DFT-r2SCAN gives Fe3O2(SO4)2 [P-1] a volume of 11.4 Å³ per atom.
DFT-HSE06 predicts that triclinic Li2O4Rb2Sn [#2] has a volume of 16.6 Å³ per atom.
r2SCAN+rVV10 gives monoclinic strontium triarsenide [#12] a volume of 25.0 Å³ per atom.
r2SCAN+rVV10 gives orthorhombic As2BaRb4 [#62] a volume of 43.1 Å³ per atom.
DFT-PBE gives hexagonal AsBiCs3K3 [#187] a volume of 49.9 Å³ per atom.
Experimentally, FH3KO4P (P21/c) has a volume of 11.80 Å³/atom (150 K, diffraction). r2SCAN+rVV10 predicts that triclinic FH3KO4P [#1] has a volume of 11.9 Å³ per atom.
DFT-r2SCAN predicts that NaLuO2 [R-3m] has a volume of 13.1 Å³ per atom.
DFT-r2SCAN gives cubic Cu3Gd3Sb4 [#220] a volume of 22.2 Å³ per atom.
DFT-r2SCAN gives Zr3Ru [I-42m] a volume of 20.6 Å³ per atom.
Measurements on MgCl2 (P-3m1) find a volume of 22.68 Å³/atom (diffraction). DFT-r2SCAN gives MgCl2 [Pa-3] a volume of 20.2 Å³ per atom.
DFT-r2SCAN predicts that Li2RaZn2O4 [C2/m] has a volume of 12.4 Å³ per atom.
DFT-r2SCAN gives monoclinic BCoLiO3 [#9] a volume of 10.3 Å³ per atom.
r2SCAN+rVV10 predicts that trigonal C2NiRb2 [#164] has a volume of 24.2 Å³ per atom.
DFT-PBE predicts that monoclinic C3Ca2Li2O9 [#8] has a volume of 11.9 Å³ per atom.
DFT-PBE predicts that trigonal ClLu4NO4 [#164] has a volume of 15.1 Å³ per atom.
DFT-r2SCAN gives orthorhombic Co2H6LiTa [#47] (non-spin-polarized) a volume of 6.6 Å³ per atom.
DFT-r2SCAN gives BaThBr6 [Pmma] a volume of 32.3 Å³ per atom.
r2SCAN+rVV10 predicts that Hf2As4O13F2 [C2] has a volume of 15.7 Å³ per atom.
Experiment gives As3Cd2I (C2/c) a volume of 26.35 Å³/atom (diffraction). DFT-PBE gives monoclinic As3Cd2I [#15] a volume of 28.0 Å³ per atom.
r2SCAN+D4 predicts that triclinic tellurium chloride pentafluoride [#1] has a volume of 17.6 Å³ per atom.
Experiment gives K3W2Cl9 (P63/m) a volume of 25.86 Å³/atom (diffraction). r2SCAN+U gives rhombohedral potassium nonachloroditungstate(III) [#146] a volume of 27.6 Å³ per atom.
DFT-PBE predicts that WBeB [Pnma] has a volume of 9.6 Å³ per atom.
DFT-r2SCAN gives Hf3Ti2Ir3Cu [P63/mcm] a volume of 17.0 Å³ per atom.
DFT-r2SCAN predicts that rhombohedral Ni3PbS2 [#166] has a volume of 18.8 Å³ per atom.